Simulation summary

LDA gives a TiO2-II(100) slab (4.6 Å slab) a calculated band gap of 3.08 eV. In experiments on TiO2 (Pbcn), the band gap is 3.18 eV (powder, nanostructure, valence-loss EELS and UV-VIS diffuse reflectance).
HSE06@PBE predicts that PtPdSe4 (P2_1/c) has a calculated band gap of 0.75 eV.
GW (G₀W₀@PBEsol) gives Sr2SnTiO6 (Fm-3m) a calculated band gap of 4.84 eV.
r2SCAN gives a MgZn2O3(010) slab (Imm2) (19.6 Å slab) a calculated band gap of 2.04 eV. In experiments on MgZn2O3 (alloy, P63mc), the band gap is 3.99 eV (film, optical transmission).
r2SCAN+D3(BJ) predicts that a freestanding sheet of Hg3AsSe3SI (P6_3mc) (layer count 3) has a calculated band gap of 0.97 eV.
HSE03 gives Cd2HgZn2S5 (R3m) a calculated band gap of 1.45 eV.
PBEsol predicts that a (110) surface slab of PdNi3 (~8 Å thick ({111} of the parent cubic lattice), outermost Pd replaced by Au) has a calculated band gap of 0.00 eV.
HSE06@PBE gives a freestanding sheet of epsilon-InSe (P-6m2) (layer count 3) a calculated band gap of 1.30 eV. Experiment gives InSe (P-6m2) an optical gap of 1.9 eV (film, 2 layers, 300 K, photoluminescence).
HSE06+D3(BJ) predicts that In5GaAs2N4 (Cm) has a calculated band gap of 0.00 eV.
HSE06 predicts that a freestanding sheet of Ge2SSe (Pmc2_1) (layer number N = 1) has a calculated band gap of 2.02 eV. When bulk Ge2SSe (alloy, Pnma) is measured, the band gap is 1.28 eV (optical absorption).
HSE06@PBE gives NaBiS2 (I4_1/amd) a calculated band gap of 1.22 eV. In experiments on NaBiS2 (alloy, Fm-3m), the band gap is 1.4 eV (nanostructure, optical absorption).
HSE06@PBE predicts that a freestanding sheet of HfSSe (P3m1) (layer count 4) has a calculated band gap of 1.40 eV.
PBEsol gives a LiScS2(11-20) slab (P-6m2) (4.3 Å slab) a calculated band gap of 1.99 eV.
PBEsol gives a VMoH(010) slab (Cm) (6.3 Å slab) a calculated band gap of 0.00 eV.
PBE+D3(BJ) gives a KNO3-IV(010) slab (7.9 Å slab) a calculated band gap of 2.49 eV.
SCAN predicts that W2MoS3Se3 (Cm) has a calculated band gap of 0.96 eV.
r2SCAN+D3(BJ) gives a freestanding sheet of HfZrS4 (C2/m) (layer number N = 1) a calculated band gap of 1.54 eV.
PBEsol predicts that a Zn5S2Se2Te(100) slab (Imm2) (6.0 Å slab) has a calculated band gap of 1.41 eV.
PBE gives an Al2Ti(111) slab (Fm-3m) (7.1 Å slab) a calculated band gap of 0.00 eV.
HSEsol predicts that a freestanding sheet of ScGe2SbSe5 (P3m1) (layer count 2) (remark: doubtful: the step to a band edge, which was taken from another method's bands, may not hold here) has a calculated band gap of 0.00 eV.
PBEsol gives InAl3AsP3 (Cm) a calculated band gap of 1.36 eV.
HSE06@PBE gives Ca3CdC4O12 (P-1) a calculated band gap of 6.07 eV.
vdW-DF-cx predicts that a freestanding sheet of MoSeTe (P-3m1) (layer number N = 1) has a calculated band gap of 1.32 eV.
MS2 predicts that a monoclinic NaOH(010) slab (10.1 Å slab) has a calculated band gap of 2.93 eV.